At the r²SCAN level, Li2SrCu2N2 in I41/amd shows a distance to the next valence band of 0.06 eV. According to r²SCAN, HfY₅N₆ in C2/m, monoclinic has a states at the Fermi level of 0.12 per eV per atom. According to r²SCAN shifted to the HSE06 gap + SOC, Bi₂K₈Se in Immm, orthorhombic has a theoretical onset above band gap of 0.25 eV, an onset of direct absorption at 10 per μm of 1.74 eV, a direct absorption at 589 nm of 23 per μm and an efficiency of an ideal solar cell 0.5 μm thick by direct absorption of 6.5 %. At the r²SCAN level, BiB₂O₅H in P3₁, trigonal shows an electrons per atom (filled shells, Bi 6s) of 1.8, a band centre from the valence band top (filled shells, Bi 6s) of -8.38 eV, an electrons per atom (filled shells, Bi 6p) of 1.3, a band centre from the valence band top (filled shells, Bi 6p) of -3.93 eV, an electrons per atom (filled shells, H 1s) of 0.4 and a band centre from the valence band top (filled shells, H 1s) of -6.75 eV. At the r²SCAN level, ZnSe in Fm-3m (remark: metallic, and in good metals electrons carry most of the heat) shows a bulk over shear modulus of 1.98, a longitudinal sound speed of 4.62 km/s, a transverse sound speed of 2.54 km/s, a mean sound speed of 2.83 km/s, a Debye temperature of 317 K and a minimum lattice thermal conductivity of 0.76 W/(m K). In experiments on ZnSe (F-43m), the longitudinal speed of sound is 4.58 km/s, the transverse speed of sound is 2.46 km/s and the Debye temperature is 276 K (calorimetric, T→0 limit from published cryogenic heat capacities). At the r²SCAN level, Ir₅Cr₃ in Amm2, orthorhombic shows an energy of formation of -0.2 eV per atom. At the r²SCAN+rVV10 level, C₁₂H₁₈O₇ in P1̄, triclinic shows a mean Bader basin volume (C) of 7.4 Å³, a mean Bader basin volume (H) of 6.5 Å³ and a mean Bader basin volume (O) of 15.7 Å³. According to r²SCAN, Zn₂La₃Si₂ in C2/m, monoclinic has a colour CIELAB (L*) of 77, a colour CIELAB (a*) of -1, a colour CIELAB (b*) of 2 and a colour CIELAB (C*) of 2. According to r²SCAN, Os₂ThGe₂ in I4/mmm, tetragonal has an absorption of a small sphere in water (400 to 700 nm) of 10 μm²/μm³ and an absorption of a small sphere in water (700 to 1350 nm) of 8.2 μm²/μm³. According to r²SCAN, Pt₅Pd₂Ni₅ in C2/m, monoclinic has a states at the Fermi level per eV per atom of its element (Ni 3d) of 1.41, a states at the Fermi level per eV per atom of its element (Pd 4d) of 0.67 and a states at the Fermi level per eV per atom of its element (Pt 5d) of 0.70. According to r²SCAN, Sc3SiN in Cmcm (remark: metallic, and in good metals electrons carry most of the heat) has a bulk over shear modulus of 1.38, a longitudinal sound speed of 7.94 km/s, a transverse sound speed of 4.82 km/s, a mean sound speed of 5.32 km/s, a Debye temperature of 623 K and a minimum lattice thermal conductivity of 1.5 W/(m K). At the r²SCAN level, Sc₂Se in Pnma, orthorhombic shows an electrons per atom (filled shells, Sc 3d) of 2.0, a band centre from the Fermi level (filled shells, Sc 3d) of -1.61 eV, an electrons per atom (filled shells, Se 4p) of 4.7 and a band centre from the Fermi level (filled shells, Se 4p) of -5.13 eV. According to r²SCAN+rVV10, C30H22Cl4CuN8O4 in P-1 has an electrons per atom (filled shells, Cu 3d) of 9.3, a band centre from the valence band top (filled shells, Cu 3d) of -2.26 eV, an electrons per atom (filled shells, C 2p) of 2.6, a band centre from the valence band top (filled shells, C 2p) of -5.54 eV, an electrons per atom (filled shells, O 2p) of 4.6 and a band centre from the valence band top (filled shells, O 2p) of -4.16 eV. At the r²SCAN+U level, Cs₂VOF₄·H₂O in C2/c, monoclinic shows a net moment of 0.1 μB per atom. At the r²SCAN level, MgTiPtZn in F-43m shows an energy of formation of -0.6 eV per atom. At the r²SCAN level, Al₂Pt₂CoFeTi₂ in P4̄m2, tetragonal shows a states at the Fermi level of 0.36 per eV per atom.